formula & symmetry & case & functional & theoretical band gap [eV] & measured \\
\hline
LaSbO4 & C2/c & - & PBEsol+D3(BJ) & 2.55 & - \\
B$_{7}$N$_{4}$P$_{3}$ & Cm, monoclinic & atomically thin sheet, 1 layer & rVV10 & 1.33 & - \\
(010) In$_{3}$AlN$_{3}$P surface & Cm, monoclinic & 3.6 Å film & DFT (PBEsol) & 0.00 & - \\
(010) Y$_{2}$Se$_{3}$ surface & C2/c, monoclinic & 18.0 Å film & hybrid DFT (HSE06) & 2.37 & - \\
Rb$_{2}$AgPS$_{4}$ & P$\bar{1}$, triclinic & - & HSEsol & 3.33 & band gap 2.6 eV (298 K, diffuse reflectance) \\
LaSeS & Cm & - & N12 & 1.53 & - \\
A15 V$_{3}$Sn & - & - & optB88-vdW & 0.00 & band gap 0 eV (a metal, no gap) \\
Hf2TiVO8 & Imm2 & - & HSEsol & 2.28 & - \\
TlAu$_{3}$O$_{6}$ & C2/m, monoclinic & atomically thin sheet, 2 layers & GW (G0W0 from r2SCAN) & 3.17 & - \\
Rb$_{2}$CdF$_{4}$ & I4/mmm, tetragonal & - & hybrid DFT (HSE06) & 5.86 & - \\
Ir$_{2}$RhAl$_{8}$ & - & slab cut parallel to the (001) plane, about 11 Å thick (on the ordered crystal's own axes), with Ga for the outermost Al & PBEsol+DMFT & 0.00 & - \\
GeTe & P3m1, trigonal & atomically thin sheet, 1 layer & HSE03+SOC & 1.88 & bulk GeTe (amorphous): optical gap 0.7 eV (amorphous) \\